With GFN1-xTB (tight binding), we obtain for cubic BP ((001)-plane biaxial strain: +2.4%) a mh* (harmonic average over directions) of 0.221 m_0, an elastic strain energy of 13.99 meV per atom and an average in-plane stress (tensile positive) of 7.534 GPa.
Calculations on cubic W₃V in Fm3̄m with DFT (r2SCAN) (remark: doubtful: it includes the strain energy of another functional's geometry) yield a mixing energy relative to V and W in the Im3̄m structure of -89.08 meV per atom.
Calculations on tetragonal Ti₂W₃ in I4/mmm with DFT (PBEsol) yield a near-Fermi-level density of states (DOS, window half-width ≈ 0.2 eV) of 1.157 states/eV per atom, a ħω_p (directional average) of 5.290 eV, an in-plane Drude plasma frequency of 5.754 eV, a c-axis unscreened plasma energy of 4.209 eV, a ρ × λ (directional average) of 7.245 10⁻¹⁶ Ω m² and a resistivity–mean free path product in the basal plane of 6.027 10⁻¹⁶ Ω m².
As measured, Al (phase not stated) has a density of 2.7 g/cm³ (4.2 K, 99.7% purity). With DFT (PBEsol), we obtain for hcp Al in P63/mmc a calculated density of 2.746 g/cc, a ⟨dNN⟩ of 2.840 Å, a lattice parameter a of 2.840 Å, a c of 4.670 Å and an average distance d_avg from Al to the 12 nearest atoms of 2.847 Å.
Calculations on LiYTe2 in R-3m with WC yield a mh* (harmonic average over directions) of 0.455 m_0.
With DFT (r2SCAN), we obtain for TiNb2CN2 in P-6m2 a ρλ along the c-axis of 12.21 10⁻¹⁶ Ω m², a Poisson's ratio from the Hill-averaged bulk and shear moduli of 0.269, an aggregate compressional wave velocity VP of 8.439 km/s, a transverse elastic wave velocity in the polycrystal of 4.745 km/s and a ΘD (elastic) of 712.9 K.
When MoB2 (P6/mmm) is measured, the volume is 8.27 Å³/atom (diffraction). With DFT (r2SCAN), we obtain for alpha-MoB₂ in P6/mmm a volume of 8.7 A^3/atom.
When unstrained SiC (β, sphalerite, F-43m) is measured, the band gap is 2.3 eV (298 K). With DFT (r2SCAN), we obtain for 3C-SiC in F-43m (+4.5% uniaxial strain along [111]) a calculated energy gap of 1.59 eV.
Measurements on unstrained ScB2 (P6/mmm) find a volume of 10.08 Å³/atom (diffraction). Calculations on AlB2-type ScB₂ in P6/mmm ((101̄0)-plane biaxial strain: -1.6%) with DFT (PBEsol) yield a volume of 9.6 A^3/atom.
When unstrained SiO2 (quartz, P3121) is measured, the thermal conductivity is 7.1 W/(m K) (approximate value for rock-forming mineral) and the thermal conductivity is 12 W/(m K) (along c, normal conditions). Calculations on quartz (SiO₂) in P3₁21 ((0001)-plane biaxial strain: +1.5%) with DFT (PBEsol) (remark: doubtful) yield an average lattice thermal conductivity at 300 K of 3.803 W/m-K, a c-axis phonon thermal conductivity κph at T = 300 K of 4.980 W/m-K and a κl,avg (300 K, no isotope scattering) of 3.810 W/m-K.
Calculations on tetragonal NiIn₂ in I4/mcm with MACE-MPA-0 (machine-learned potential) yield a volume of 18.9 A^3/atom.
With DFT (PBE), we obtain for L12 ZnPt₃ in Pm3̄m an enthalpy of formation of -0.32 eV/atom.
Calculations on cubic ordered K₁.₂₅Na₀.₇₅O in P4̄3m with PET-OMAD-S (machine-learned potential) yield a volume of 18.8 A^3/atom.
Calculations on trigonal Al₂CuPt in P3m1 with optB88-vdW yield a calculated energy gap of 0.00 eV.
With DFT (r2SCAN), we obtain for trigonal ZrLi₂N₂ in P3̄m1 ((0001)-plane biaxial strain: +0.8%) a conduction-band effective mass of 0.82 m_0.
When ZrO2 (tetragonal, P42/nmc) is measured, the smallest direct gap is 5.87 eV (film, nanostructure, 5 nm layers in Al2O3 nanolaminate, Al2O3 absorption subtracted, optical transmission and reflection). Calculations on t-ZrO₂ (+2% [110] uniaxial strain) with mBJ yield a calculated lowest direct bandgap of 4.952 eV.